DFT results

r²SCAN run on VNb2Ta3As3P3 in C2, no. 5 finished: ΔE_f = -0.81 eV/atom
r²SCAN run on Al6MoO12 (aluminum molybdenum oxide) in R-3, no. 148 finished: ΔE_f = -2.90 eV/atom
vdW-DF-cx run on Rb3AlF6 (rubidium aluminum fluoride) in I4/mmm, no. 139 finished: ΔE_f = -3.39 eV/atom
r²SCAN run on Cd2SnO4 (cadmium tin oxide) in Fddd, no. 70 finished: ΔE_f = -1.38 eV/atom
LDA run on Mg2Cu intermetallic in Fm-3m, no. 225 finished: ΔE_f = 0.18 eV/atom [expt.: Mg2Cu (Fddd): formation enthalpy = -6.95 kcal/mol (298 K)]
TPSS run on Ge2TiSiO8 in Pmmm, no. 47 (remark: doubtful: it includes the strain energy of another functional's geometry) finished: ΔE_f = -2.29 eV/atom
r²SCAN run on Ag2LiSbTe4 in I-42m finished: ΔE_f = -0.25 eV/atom
GGA-PBEsol run on Ta7Ag6 intermetallic in R-3m, no. 166 finished: ΔE_f = 0.39 eV/atom
rev-vdW-DF2 run on H5AsCl2 in Imm2, no. 44 finished: ΔE_f = -0.20 eV/atom
vdW-DF3-opt1 run on Ti4PdCu intermetallic in P4/mmm, no. 123 finished: ΔE_f = -0.30 eV/atom
r²SCAN+D3(BJ) run on VZr2S2Se4 in P3m1, no. 156 finished: ΔE_f = -1.39 eV/atom
PET-OMat-S (machine-learned potential) run on YNi2Ge2 (yttrium nickel germanide) in P4/nmm, no. 129 finished: ΔE_f = -0.70 eV/atom
BLYP run on CdCsCO3F in P-6m2, no. 187 finished: ΔE_f = -1.71 eV/atom
HSE run on cubic perovskite CaTlF3 (remark: doubtful: two programs disagree under PBEsol) finished: ΔE_f = -3.13 eV/atom
GGA-PBEsol run on pyrite-type NiP2 finished: ΔE_f = -0.48 eV/atom [expt.: NiP2 (C2/c): formation enthalpy = -129.3 kJ/mol, or -0.4467 eV/atom (298 K, relative to white phosphorus)]
OFR2 run on ScGeTaO6 in P42nm finished: ΔE_f = -2.72 eV/atom
HSE run on MgMn2Pt9 intermetallic in P4/mmm, no. 123 (remark: doubtful) finished: ΔE_f = -0.63 eV/atom
r²SCAN run on La2Y4Li5Au in I4/mmm finished: ΔE_f = -0.08 eV/atom
GGA-PBEsol run on FePt3 in P4/mmm (remark: not the ground state) finished: ΔE_f = -0.14 eV/atom [expt.: FePt3 (Pm-3m): formation enthalpy = -82.6 kJ/mol, or -0.214 eV per atom (give or take 0.024)]
PET-OMAD-S (machine-learned potential) run on Ti3Mo5 intermetallic in P4/mmm, no. 123 finished: ΔE_f = -0.14 eV/atom
r²SCAN+D3(BJ) run on C18H14O2S2 in P-1 finished: ΔE_f = -0.09 eV/atom
GGA-PBEsol run on NiPt3 intermetallic in P4/mmm, no. 123 (remark: not the ground state) finished: ΔE_f = -0.05 eV/atom
LDA run on Hf8FeCoZn2 intermetallic in I4/mmm, no. 139 (remark: doubtful: it includes the strain energy of another functional's geometry) finished: ΔE_f = -0.22 eV/atom
SG4 run on Pt3AgCu4 intermetallic in Pmm2, no. 25 finished: ΔE_f = -0.06 eV/atom
r²SCAN run on NaLi2AcSb2 (sodium lithium actinium antimonide) in P-3m1, no. 164 finished: ΔE_f = -1.02 eV/atom
GGA-PBEsol run on ordered In0.5Al0.5S in C2/c, no. 15 finished: ΔE_f = -0.80 eV/atom
r²SCAN run on TaNbRh6 in P4/mmm finished: ΔE_f = -0.61 eV/atom
r²SCAN+rVV10 run on Zn2Mg2S3Te in Pmmm, no. 47 (remark: doubtful: it includes the strain energy of another functional's geometry) finished: ΔE_f = -1.01 eV/atom
GGA-PBEsol run on Cu2B2SSe3 in C2, no. 5, C2 chemical order, 42% hetero-pairs (remark: doubtful: it relaxed to a cell whose proportions differ from the given one's by over 8%) finished: ΔE_f = -0.19 eV/atom
r²SCAN run on CdCu2GeSe2Te2 in Fmm2, no. 42 finished: ΔE_f = -0.31 eV/atom
GGA-PBEsol run on ordered Sn2.5Si0.5N4 in R-3m, no. 166 finished: ΔE_f = -0.06 eV/atom
rVV10 run on C7H4BrNSe in P21, no. 4 finished: ΔE_f = 0.05 eV/atom